Simulation summary

[PBEsol+DMFT at 600 K with a fixed double counting, paramagnetic] Mn2CoGa (R-3m), double counting: fixed, kelvin: 600: energy gap from paramagnetic DMFT = 0.0 eV, largest long-time local moment (z component, paramagnetic DMFT) = 3.2 μB, largest instantaneous local magnetic moment along one axis from DMFT = 3.44 μB [measured: Mn2CoGa (F-43m): band gap = 0 eV (metallic, no gap)]
[DFT-r2SCAN] NaSCN (Pnma): net magnetic moment μ = 0.0 μB/atom
[r2SCAN+rVV10] TiTaTc (I4mm): net magnetic moment μ = 0.0 μB/atom
[DFT-r2SCAN] SiAsH (R-3): volume per atom = 18 A^3/atom
[DFT-PBEsol] Tl2AgBSe4 (Pc): E_f = -0.2 eV/atom
[DFT-HSE06] K3La3Te2S4 (P-3m1): calculated direct gap E_g^dir = 2.69 eV
[DFT-HSE06] stannite Cu2ZnGeSe4 (I-42m): calculated bandgap energy = 0.9 eV [measured: Cu2ZnGeSe4 (phase not stated): band gap = 1.63 eV (direct)]
[DFT-PBE] NaCeTi2O6 (Pmc21): volume per atom = 12 A^3/atom
[r2SCAN+U] double perovskite Ca2CoOsO6: highest magnetic moment on any atom = 2.58 μB, spontaneous magnetization = 0.10 T, abs((N_↑ − N_↓)/(N_↑ + N_↓)) at E_F = 100 %, FM stabilisation energy against the most favourable competing order = -52 meV per magnetic atom [measured: saturation moment per atom = 0.177 μB (powder, 5 K, SQUID hysteresis loop to 5 T)]
[r2SCAN+D4] H4S3O6Cl6 (C2): volume per atom = 17 A^3/atom
[DFT-r2SCAN] EuYTiO5 (P21/m): E_f = -3.5 eV/atom
[r2SCAN+rVV10] LiCl·H2O (Pmm2): volumetric mass density = 1.75 g cm⁻³, ΔE vs. competing phases = 33 meV/atom, cohesion energy = 3.57 eV/atom [measured: LiCl(H2O) (tetragonal): density = 1.73 g/cm³]
[r2SCAN+U] LiBe2FeO4 (R-3m): volume per atom = 8 A^3/atom
[r2SCAN+rVV10] KMo2Br7 (Cmcm): volumetric mass density = 4.40 g cm⁻³, ΔE vs. competing phases = 27 meV/atom, cohesion energy = 3.32 eV/atom
[DFT-HSE06] PbIBr (Pnma): calculated bandgap energy = 3.2 eV
[DFT-r2SCAN] RbMn2I5 (C2): highest magnetic moment on any atom = 4.36 μB, spontaneous magnetization = 0.00 T, FM stabilisation energy against the most favourable competing order = -36.9 meV per magnetic atom